First-principles data

LaYO3 (No. 156), (0001) plane strained biaxially by -2.4%
functional: rev-vdW-DF2
atomic volume: 14.6 Å³/atom

TaW5Mo2 (Pm), +1% biaxial strain in the (010) plane
functional: EAM (force field)
atomic volume: 16.3 Å³/atom

Sr3NbRu2O9 (No. 65), (001) plane strained biaxially by +1%
functional: DFT (PBE)
atomic volume: 13.0 Å³/atom

Ga2AlN3 (No. 146)
functional: PET-OMat-S+D3(BJ) (machine-learned potential)
atomic volume: 11.1 Å³/atom

Rh5Ni (P-6m2)
functional: DFT (PBEsol)
atomic volume: 13.1 Å³/atom

B1 SrTe, (001) plane strained biaxially by +1.6%
functional: DFT (PBE)
atomic volume: 38.7 Å³/atom

Ta2O5 (No. 65)
functional: AM05
atomic volume: 13.8 Å³/atom
experiment: Ta2O5 (Pmmm): volume = 12.73 Å³/atom (diffraction)

ordered Si0.5Ge0.5 (No. 11), (001) plane strained biaxially by +1%
functional: DFT (PBE)
atomic volume: 22.4 Å³/atom

ordered In2S1.5Se1.5 (No. 10), (001) plane strained biaxially by -3%
functional: SevenNet-0+D3(BJ) (machine-learned potential)
atomic volume: 23.2 Å³/atom

Ru3Co (No. 44)
functional: PBE+rVV10L
atomic volume: 12.8 Å³/atom

Sr2NiCoO6 (No. 123), (100) plane strained biaxially by -2.4%
functional: DFT (PBEsol)
atomic volume: 10.5 Å³/atom

ZnS (No. 156)
functional: DFT (PBE)
atomic volume: 20.1 Å³/atom
experiment: ZnS (8-layer polytype, P63mc): volume = 19.71 Å³/atom (diffraction)